Simulation summary

[r²SCAN] V₂CaO₆ in C2/m: calculated energy band gap = 3.1 eV
[PBEsol] Al₂Yb in Fd3̄m: formation enthalpy = -0.4 eV per atom
[r2SCANh] tetragonal TiPbO₃: formation enthalpy = -2.6 eV per atom [measured: formation enthalpy -286.5 kcal/mol (distorted CaTiO3 type, 298 K)]
[r²SCAN] AgTi₂ in I4/mmm: lattice parameter along the a axis = 2.934 Å, lattice constant c = 11.911 Å [measured: a = 2.96, c = 11.85 Å (MoSi2 type (C11b), converted to the accepted unit cell)]
[r2SCAN0] β-Cs₂SO₄ (remark: without LO-TO splitting): ω_max(Γ) = 1188 cm⁻¹
[optB86b-vdW] vacancy-ordered double perovskite Cs₂TeBr₆: volume = 36 A^3/atom [measured: volume 35.71 Å³/atom (diffraction)]
[PBE0] AgCs₂F₄ in Cmce: formation enthalpy = -2.2 eV per atom
[r²SCAN] lime (CaO): longitudinal sound velocity = 8.17 km s⁻¹, transverse sound velocity v_t = 4.92 km s⁻¹, Debye temperature = 676 K [measured: longitudinal speed of sound 8.211 km/s (rock salt, 298 K, Hill average of single-crystal constants, pulse ultrasonics), transverse speed of sound 4.88 km/s (rock salt, polycrystal), Debye temperature 671 K (300 K, from elastic constants)]
[LDA] PbF2 in Fm-3m: volume = 16 A^3/atom [measured: volume 17.46 Å³/atom (diffraction)]
[HSE06] Li₂MoO₆Te in P2₁/c: calculated energy band gap = 4.3 eV
[AM05] Sn₃CdCs₂Se₈ in P2₁2₁2₁: lattice parameter along the a axis = 8.053 Å, unit-cell parameter b = 13.671 Å, lattice constant c = 18.677 Å [measured: a = 7.934, b = 12.734, c = 18.539 Å (293 K, diffraction, on the paper's own axes)]
[PBE+D3] 3R-GaCuO₂: volume = 11 A^3/atom [measured: volume 11.32 Å³/atom (diffraction)]